First-principles data

NaPuCO5 (P6_3/mmc), (11-20) biaxial strain, ε_∥ = +3.6%, ε_⊥ = 0
functional: r²SCAN
net magnetization: 0.38 μB/atom

Sr$_2$RuAlO$_6$ (Fm$\bar{3}$m), (001)-plane biaxial strain: +2%
functional: GGA-PBEsol
remark: not the ground state
density of electronic states g(E) within roughly 0.2 eV on either side of the Fermi level: 0.279 states/eV per atom
spin polarisation near the Fermi level: 10.10 %
highest spin magnetic moment among all atomic sites: 1.248 μB
total energy per atom referenced to zero strain: 8.530 meV/atom
average in-plane stress (σ$_{xx}$ + σ$_{yy}$)/2 (tensile > 0): 6.068 GPa

MnFe4Al3 (P4/mmm), +2% uniaxial strain along [001]
functional: PBEsol+DMFT
largest lasting magnetic moment of any d shell in the paramagnetic regime: 1.711 μB
highest instantaneous on-site magnetic moment of the d electrons: 2.506 μB
ratio of the quasiparticle effective mass to the band mass: 2.473

La2Y3LuO9 (P3m1), +1.6% biaxial strain in the (10-10) plane
functional: HSE
atomic volume: 14.5 Å^3/atom

cobalt monogermanide (F$\bar{4}$3m)
functional: r2SCAN+rVV10
atomic volume: 17.5 Å^3/atom

ScBi2FeO6 (R-3)
functional: GGA-PBEsol
remark: doubtful
electron band mass: 3.00 mₑ

CaLiGa$_3$ (I$\bar{4}$m2), constrained to the CaZnGa$_3$ lattice
functional: HSE
density of electronic states g(E) within roughly 0.2 eV on either side of the Fermi level: 0.328 states/eV per atom
isotropic shear modulus μ (Hill approximation): 33.37 GPa
modulus of elasticity (Hill average): 82.35 GPa
second-order elastic constant C$_{11}$: 99.90 GPa
second-order elastic constant C$_{12}$: 14.73 GPa
second-order elastic constant C$_{13}$: 35.76 GPa

Mg2Au2Ga (Fdd2)
functional: GGA-PBEsol
density of electronic states g(E) within roughly 0.2 eV on either side of the Fermi level: 0.314 states/eV per atom
energy difference ΔE with respect to the Immm phase: 22.58 meV/atom

Rb$_2$MgZnF$_6$ (Fm$\bar{3}$m)
functional: PET-MAD-S 1.6 (machine-learned potential)
bulk modulus K: 76 GPa

Ti$_2$CrRu (Fm$\bar{3}$m)
functional: WC
net magnetization: 0.38 μB/atom

Ge2SSe (Pmn21), +1.6% biaxial strain in the (010) plane
functional: MS2
hole effective mass m$_h$* harmonically averaged over directions: 2.558 mₑ

USb2 (P4/nmm)
functional: HSE
remark: not the ground state
net magnetization: 0.70 μB/atom

Co$_3$Au$_3$Sn$_2$ (Pm), under uniaxial strain of -1% in the [010] direction
functional: GGA-PBEsol
density of electronic states g(E) within roughly 0.4 eV on either side of the Fermi level: 1.006 states/eV per atom
highest spin magnetic moment among all atomic sites: 1.133 μB
total energy per atom referenced to zero strain: 0.389 meV/atom
uniaxial normal stress (compression negative): -0.792 GPa

Ta3Co2Mo4 (P-3m1)
functional: optPBE-vdW
net magnetization: 0.36 μB/atom

Pt$_3$Ni (P4/mmm), under uniaxial strain of -0.8% in the [001] direction
functional: r²SCAN
atomic volume: 14.2 Å^3/atom

Mg$_4$MnSTe$_4$ (I$\bar{4}$)
functional: r²SCAN
highest spin magnetic moment among all atomic sites: 4.389 μB

glaserite-type K$_3$ErV$_2$O$_8$ (P$\bar{3}$m1)
functional: r²SCAN
atomic volume: 16.2 Å^3/atom
measured: volume = 16.26 Å³/atom (293 K, diffraction)

Hf$_4$SnC$_3$ (P6$_3$/mmc)
functional: PET-OMAD-S (machine-learned potential)
formation enthalpy: -0.95 eV per atom

ordered PbS$_{0.75}$Te$_{0.25}$ (C2/m), under uniaxial strain of +0.75% in the [100] direction
functional: r²SCAN
atomic volume: 28.6 Å^3/atom

cadmium(II) selenide (R3m)
functional: GGA-PBEsol
hole effective mass m$_h$* harmonically averaged over directions: 0.141 mₑ
measured: CdSe (P63mc): hole mass = 0.6 m_e (density-of-states)

Mg$_2$CrN$_3$ (C2/c)
functional: AM05
computed energy band gap: 0.00 eV

ordered V$_3$Ge$_{0.5}$Sn$_{0.5}$ (Pm$\bar{3}$), pressure: 6 GPa
functional: r²SCAN
density of electronic states g(E) within roughly 0.2 eV on either side of the Fermi level: 1.477 states/eV per atom

ZrCo$_2$P$_2$ (P$\bar{3}$m1)
functional: HSE
density of electronic states g(E) within roughly 0.2 eV on either side of the Fermi level: 0.504 states/eV per atom

CuCr5Se8 (F-43m), +2.4% biaxial strain in the (001) plane
functional: HSE
computed energy band gap: 0.00 eV

discandium carbide (P$\bar{3}$m1)
functional: rVV10
density of electronic states g(E) within roughly 0.2 eV on either side of the Fermi level: 0.902 states/eV per atom
average Fermi velocity: 1.960 10⁵ m/s

Nb$_3$CoNi$_2$Si$_3$ (P3m1), (0001)-plane biaxial strain: +0.5%
functional: GGA-PBEsol
remark: doubtful: the average over energy may be far from the value at the Fermi level itself, and can even change the other way
density of electronic states g(E) within roughly 0.2 eV on either side of the Fermi level: 0.503 states/eV per atom

Cu$_2$CrSe$_4$ (I$\bar{4}$2m)
functional: r2SCANh
computed energy band gap: 0.78 eV

BaMg$_2$LaFe (P4/mmm)
functional: GGA-PBEsol
bulk modulus K: 38 GPa

BN (F-43m), +1% biaxial strain in the (111) plane
functional: PBE0
computed energy band gap: 6.54 eV
measured: unstrained BN (zincblende, F-43m): band gap = 6.2 eV (298 K)

Hf$_3$TiBi$_2$As$_2$ (P3m1)
functional: r2SCAN+SOC
density of electronic states g(E) within roughly 0.4 eV on either side of the Fermi level: 0.343 states/eV per atom

Ba$_3$N (Cmme)
functional: HSEsol+SOC
atomic volume: 41.9 Å^3/atom

NbCl5 (P63/mmc)
functional: HSE06+D3
computed E$_g$ (direct): 3.971 eV
measured: NbCl5 (C2/m): band gap = 2.7 eV